Calculated properties

Task: estimate the rev-vdW-DF2 result for a 2D sheet of monoclinic CoPAs2Cl2 (space group C2) (1L).
Answer: average nearest-neighbor distance 2.228 Å, thickness between the outermost atoms 4.566 Å, lattice parameter a 6.558 Å and unit-cell edge length b 12.62 Å

Q: What does vdW-DF-C09 give for a neutral Ti-site vacancy (V_Ti) (site 2 of 3) in monoclinic Ti3ZrO8 (space group Cm) (36-atom cell, μ_i = μ_i(pure element)) (remark: doubtful: it includes the strain energy of another functional's geometry)?
A: The ΔE_f is 15.73 eV.

Q: What does PBE give for hexagonal Nb3C2N (space group P6322)?
A: The average volume per atom is 11.2 Å³ per atom.

Task: estimate the PBEsol result for the (010) facet of monoclinic RbKCs2S6 (space group Cm) (11.4 Å thin film).
Answer: calculated electronic band gap 1.45 eV

Q: What does PBE+D3(BJ) give for a 2D sheet of monoclinic CuBr2 (space group C2/m) (1L)?
A: The electronic DOS in a window of about ±0.2 eV centered on the Fermi energy is 0.889 states/eV per atom.

Q: What does PBEsol give for the (001) facet of MnP-type NiSi (11.3 Å thin film) (remark: doubtful: it includes the strain energy of another functional's geometry)?
A: The γ_surf is 2.15 J m-2.

Q: What does r2SCAN give for the (11-20) surface of KSrCO3F (space group P-6m2) (13.1 Å film)?
A: The CBM depth below vacuum is 1.46 eV.

Task: estimate the PBE+D3 result for rhombohedral Al2GaInO6 (space group R3).
Answer: calculated electronic band gap 3.26 eV

Task: estimate the PBE+D3(BJ) result for monoclinic LiBi4Sb4InTe14 (space group P2/m).
Answer: crystallographic density D_x 7.120 g cm⁻³, average nearest-neighbor distance 3.004 Å, lattice parameter a 7.468 Å, unit-cell edge length b 4.326 Å, cell parameter along the c axis 23.32 Å and interaxial angle β in the conventional cell 90.13 °

Task: estimate the PBE0@PBE result for the (10-10) facet of wurtzite CdS (space group P63mc) (10.9 Å thin film).
Answer: calculated lowest direct band-gap energy E_dir 2.983 eV
Measurements on bulk CdS (P63mc) find a band gap of 2.42 eV.

Task: estimate the PBE result for a neutral In-site vacancy (V_In) (site 2 of 3) in trigonal InScN2 (space group P3m1) (periodic cell with 36 atoms) (remark: doubtful).
Answer: total magnetization of the cell 0.106 μB and largest single-site spin moment (m_max) 0.011 μB

Q: What does MACE-MPA-0 (machine-learned potential) give for a neutral Cd-site vacancy (V_Cd) in cubic Cd4Se3S (space group P-43m) (32-atom cell, μ_i = μ_i(pure element))?
A: The ΔE_f is 2.17 eV.

Task: estimate the SevenNet-0 (machine-learned potential) result for tetragonal GeSiO4 (space group I41md).
Answer: average volume per atom 8.9 Å³ per atom

Q: What does MACE-MPA-0 (machine-learned potential) give for the (10-10) facet of trigonal Ti2HfN3 (space group P-3m1) (8.0 Å thin film)?
A: The γ_surf is 2.53 J m-2.

Q: What does revPBE give for the (11-20) facet of hexagonal VAlC2 (space group P63mc) (8.2 Å thin film) (remark: doubtful: it includes the strain energy of another functional's geometry)?
A: The γ_surf is 1.97 J m-2.

Q: What does PBE+D3(BJ) give for the (11-20) facet of rhombohedral Al2CTe (space group R3m) (16.3 Å thin film) (remark: doubtful: it includes the strain energy of another functional's geometry)?
A: The γ_surf is 0.46 J m-2.

Task: estimate the r2SCAN result for monoclinic Hg2PtPd3Te6 (space group C2/m).
Answer: average volume per atom 25.3 Å³ per atom

Q: What does LDA give for a 2D sheet of rhombohedral In2SeS (space group R3m) (1L) (remark: doubtful)?
A: The CBM depth below vacuum is 4.77 eV.

Q: What does LDA give for the (11-20) facet of CuPt-ordered AlGaAs2 (16.0 Å thin film) (remark: doubtful: it includes the strain energy of another functional's geometry)?
A: The γ_surf is 0.86 J m-2.

Q: What does LDA (VWN) give for a sheet of SnBiSbTe4 (space group R3m) (2 layers)?
A: The calculated electronic band gap is 0.41 eV.

Task: estimate the PBEsol result for the (001) surface of Ag (space group Fm-3m) (8.1 Å film).
Answer: γ_surf 1.11 J m-2
In the lab, Ag (Fm-3m) shows a mean surface energy of 1.14 J/m² (crystal-vapor).

Task: estimate the PET-OMAD-S+D3(BJ) (machine-learned potential) result for a neutral Sb vacancy (site 2 of 4) in Sb4STe5 (space group P1) (30-atom cell, from the pure elements).
Answer: ΔE_f 1.22 eV

Task: estimate the PBEsol result for trigonal InAl3C2O2 (space group P3m1).
Answer: crystallographic density D_x 4.203 g cm⁻³, average nearest-neighbor distance 1.956 Å, lattice parameter a 3.354 Å, cell parameter along the c axis 10.21 Å, average distance between In and its 4 nearest neighbours 2.148 Å and average distance between Al and its 4 nearest neighbours 1.974 Å

Task: estimate the r²SCAN+rVV10 result for the (10-10) facet of hexagonal Pt2Si (5.6 Å thin film).
Answer: calculated electronic band gap 0.00 eV